Calculated properties

With r2SCAN+D3(BJ), we obtain for trigonal Al$_6$P$_2$AsSb$_3$ (P3m1, No. 156) an average volume per atom of 24.8 A^3/atom.

Experimentally, unstrained TeO3 (R-3c) has a volume of 11.27 Å³/atom (diffraction). Calculations on beta-TeO$_3$ (-0.8% biaxial strain in the (10-10) plane) with r2SCAN yield an average volume per atom of 11.4 A^3/atom.

Calculations on tetragonal Fe$_2$CoPtNi$_2$ (P4mm, No. 99) (-2.4% biaxial strain in the (110) plane) with PET-OMat-S (machine-learned potential) yield an average volume per atom of 11.8 A^3/atom.

With PBEsol, we obtain for tetragonal ZrCo$_2$As$_2$ (I4/mmm, No. 139) an average volume per atom of 14.2 A^3/atom.

Calculations on hexagonal TiPdSi (P-62m, No. 189) with PBEsol yield an average volume per atom of 14.5 A^3/atom.

With r2SCAN, we obtain for monoclinic KIn$_3$F$_4$ (Pm, No. 6) an average volume per atom of 20.2 A^3/atom.

With PBEsol, we obtain for tetragonal MgLa$_2$SiO$_6$ (I4/m, No. 87) an average volume per atom of 10.9 A^3/atom.

Calculations on tetragonal Au$_2$CdSnTe$_4$ (I-42m, No. 121) with HSE12s yield an average volume per atom of 33.2 A^3/atom.

Calculations on trigonal LiRuF$_6$ (P312, No. 149) with PBEsol yield an average volume per atom of 12.1 A^3/atom.

With WC, we obtain for cubic In$_3$Sn (Pm-3m, No. 221) an average volume per atom of 25.9 A^3/atom.

With MS1, we obtain for rhombohedral Sn$_3$S (R-3c, No. 167) an average volume per atom of 25.7 A^3/atom.

Calculations on rhombohedral LiLaTe$_2$ (R-3m, No. 166) with r2SCAN-L yield an average volume per atom of 31.7 A^3/atom.

Calculations on orthorhombic SnHgSe$_2$ (Pmmn, No. 59) with r2SCAN+rVV10 yield an average volume per atom of 28.1 A^3/atom.

Calculations on WVGeSi3 (Cm) with PET-OMAD-S (machine-learned potential) yield an average volume per atom of 13.4 A^3/atom.

Calculations on Ca2SSe (R-3m) with PBEsol yield an average volume per atom of 23.8 A^3/atom.

With r2SCAN+SOC, we obtain for triclinic Mg$_3$Hf$_4$Zr$_2$ (P-1, No. 2) (at 4 GPa) an average volume per atom of 21.8 A^3/atom.

Experimentally, CuInSe2 (I-42d) has a volume of 24.29 Å³/atom (diffraction). Calculations on tetragonal CuInSe$_2$ (I-42m, No. 121) with WC yield an average volume per atom of 25.2 A^3/atom.

With EAM (force field), we obtain for orthorhombic Fe$_3$PtCo$_2$ (Cmmm, No. 65) an average volume per atom of 11.7 A^3/atom.

Calculations on orthorhombic Sn$_5$Si$_2$C (Cmm2, No. 35) with MACE-MPA-0 (machine-learned potential) (remark: doubtful: it relaxed to a cell whose proportions differ from the given one's by over 8%) yield an average volume per atom of 25.6 A^3/atom.

Calculations on monoclinic Cu$_2$HgSiSSe$_3$ (Cm, No. 8) with PET-OMat-S (machine-learned potential) yield an average volume per atom of 22.3 A^3/atom.

Calculations on cubic TaW$_2$Ru (F-43m, No. 216) with PBEsol yield an average volume per atom of 15.6 A^3/atom.

Experimentally, unstrained ZrPdSn (F-43m) has a volume of 21.05 Å³/atom (diffraction). Calculations on half-Heusler ZrPdSn (+2% biaxial strain in the (111) plane) with PET-MAD-S 1.6 (machine-learned potential) yield an average volume per atom of 21.9 A^3/atom.

With LDA, we obtain for CsCl-type CoSi an average volume per atom of 10.2 A^3/atom.

Calculations on tetragonal SrRh$_2$Ge$_2$ (I4/mmm, No. 139) with SevenNet-0 (machine-learned potential) yield an average volume per atom of 19.6 A^3/atom.

With LDA, we obtain for rhombohedral ordered AlP$_{0.8}$As$_{0.2}$ (R3m, No. 160) an average volume per atom of 20.4 A^3/atom.

Calculations on Tl5P3S3 (Pmm2) with PBEsol yield an average volume per atom of 28.0 A^3/atom.

With PBEsol, we obtain for trigonal PdAuIn$_2$ (P-3m1, No. 164) (+3% biaxial strain in the (0001) plane) an average volume per atom of 21.7 A^3/atom.

Calculations on orthorhombic Hf$_2$TaSn (Cmcm, No. 63) with HSE06 yield an average volume per atom of 20.5 A^3/atom.

With PET-OMAD-S (machine-learned potential), we obtain for orthorhombic In$_2$GaBSbP$_3$ (Pmm2, No. 25) an average volume per atom of 21.9 A^3/atom.

Calculations on tetragonal ZnAu$_2$Al (P4/mmm, No. 123) with LDA yield an average volume per atom of 15.2 A^3/atom.

With r2SCAN, we obtain for tetragonal In$_2$GaAlN$_4$ (P-42m, No. 111) (-1% biaxial strain in the (001) plane) an average volume per atom of 13.0 A^3/atom.

Calculations on Ti2SnPtSe8 (P2/m) with r2SCAN+D3(BJ) yield an average volume per atom of 23.0 A^3/atom.